{"compound": "zinc-blende Si₀.₅Ge₀.₅", "method": "DFT (r2SCAN)", "volume [Å³/atom]": 21}
{"compound": "tetragonal TaAlSn₂O₆", "space_group": "P4/mmm, #123", "method": "MS2", "volume [Å³/atom]": 12}
{"compound": "rhombohedral PtLiF₆", "space_group": "R-3, #148", "system": "-1% [0001] uniaxial strain", "method": "MACE-MPA-0 (machine-learned potential)", "volume [Å³/atom]": 14}
{"compound": "rhombohedral Ru₃Mo₂", "space_group": "R-3m, #166", "system": "-2% isotropic strain within the (10-10) plane", "method": "optB88-vdW", "volume [Å³/atom]": 14}
{"compound": "hexagonal ordered Ba₀.₅Sr₀.₅ZrS₃", "space_group": "P-6m2, #187", "method": "PET-OMAD-S (machine-learned potential)", "volume [Å³/atom]": 24}
{"compound": "hexagonal NbNaSe₂", "space_group": "P6₃/mmc, #194", "method": "PET-OMAD-S (machine-learned potential)", "volume [Å³/atom]": 20, "observed": "volume 20.10 Å³/atom (diffraction)"}
{"compound": "orthorhombic VLiCs₂S₄", "space_group": "Fddd, #70", "system": "-1.2% [010] uniaxial strain", "method": "DFT (LDA)", "volume [Å³/atom]": 27, "observed": "unstrained VLiCs2S4 (Fddd): volume 29.98 Å³/atom (diffraction)"}
{"compound": "monoclinic TiLa₂MgO₆", "space_group": "P2₁/c, #14", "method": "DFT (PBE)", "volume [Å³/atom]": 12, "observed": "volume 12.10 Å³/atom (diffraction)"}
{"compound": "rock-salt PtH", "method": "AM05", "volume [Å³/atom]": 9}
{"compound": "tetragonal Nb₂HfN₃", "space_group": "P4/mmm, #123", "system": "at 1.5 GPa", "method": "DFT (PBEsol)", "volume [Å³/atom]": 11}
{"compound": "cubic SnCoAu₂", "space_group": "Fm-3m, #225", "method": "DFT (PBEsol)", "volume [Å³/atom]": 17}
{"compound": "orthorhombic WNb", "space_group": "Cmmm, #65", "system": "at 12 GPa", "method": "DFT (PBEsol)", "volume [Å³/atom]": 16}
{"compound": "monoclinic SnSi₂Ge₃", "space_group": "Cc, #9", "system": "-0.75% isotropic strain within the (001) plane", "method": "GFN1-xTB (tight binding)", "volume [Å³/atom]": 24}
{"compound": "monoclinic ordered Ge₀.₇₅Sn₀.₂₅", "space_group": "P2₁/m, #11", "system": "+1.6% isotropic strain within the (001) plane", "method": "PET-OMAD-S (machine-learned potential)", "volume [Å³/atom]": 26}
{"compound": "rhombohedral V₂CoMnO₆", "space_group": "R3, #146", "method": "PBE+U", "volume [Å³/atom]": 11}
{"compound": "matlockite-type BiOCl", "method": "MACE-MPA-0+D3(BJ) (machine-learned potential)", "volume [Å³/atom]": 19, "observed": "volume 18.59 Å³/atom (diffraction)"}
{"compound": "rhombohedral PtRh", "space_group": "R-3m, #166", "method": "DFT (PBEsol)", "volume [Å³/atom]": 14}
{"compound": "tetragonal NbTiC₂", "space_group": "P4/mmm, #123", "system": "at 3 GPa", "method": "DFT (PBE)", "volume [Å³/atom]": 11}
{"compound": "orthorhombic Pt₃GeSi", "space_group": "Cmcm, #63", "system": "-3% isotropic strain within the (001) plane", "method": "DFT (r2SCAN)", "volume [Å³/atom]": 15}
{"compound": "2H-WSe₂", "space_group": "P6₃/mmc, #194", "system": "+1.2% isotropic strain within the (0001) plane", "method": "r2SCAN+rVV10", "volume [Å³/atom]": 21, "observed": "unstrained WSe2 (P63/mmc): volume 20.15 Å³/atom (diffraction)"}
{"compound": "cubic perovskite CaSnO3", "space_group": "Pm-3m", "method": "DFT (LDA)", "volume [Å³/atom]": 13, "observed": "volume 12.28 Å³/atom (diffraction)"}
{"compound": "rhombohedral Pt₃CoTiSi₁₀", "space_group": "R3m, #160", "method": "PET-OMat-S (machine-learned potential)", "volume [Å³/atom]": 16}
{"compound": "15R-SiC", "space_group": "R3m, #160", "system": "+0.75% isotropic strain within the (0001) plane", "method": "GFN1-xTB (tight binding)", "volume [Å³/atom]": 11, "observed": "unstrained SiC (P3m1): volume 10.34 Å³/atom (diffraction)"}
{"compound": "hexagonal CoMn", "space_group": "P-6m2, #187", "system": "+3% [0001] uniaxial strain", "method": "DFT (LDA)", "volume [Å³/atom]": 10}